Simulation summary

crystal, space group, method, remark, result, experiment
BaAlAuGa2, Imm2, GGA-PBEsol, -, bulk modulus 66 GPa, -
silica, Cc, r²SCAN, -, E_f -3.01 eV per atom, "formation enthalpy -907.4 kJ/mol, or -3.135 eV/atom (298.15 K, assessed thermochemical data)"
NbAgCu4, F-43m, HSEsol, -, calculated E_gap 0.00 eV, -
InGa3Al2As6, Cm, HSE, -, minimum optical phonon frequency ω_min at the Γ point (imaginary modes negative) 49.85 cm-1, -
BaPd2Zn, R-3m, HSE, -, minimum optical phonon frequency ω_min at the Γ point (imaginary modes negative) 52.74 cm-1, -
MgLiCuZn, F-43m, HSE, without LO-TO splitting, highest-frequency Γ mode without LO–TO splitting 343 cm-1, -
Ti4InAl, P-6m2, LAK, -, cell volume per atom 18.1 Å³ per atom, -
RbRhTe2, R-3m, GGA-PBEsol, -, bulk modulus 45 GPa, -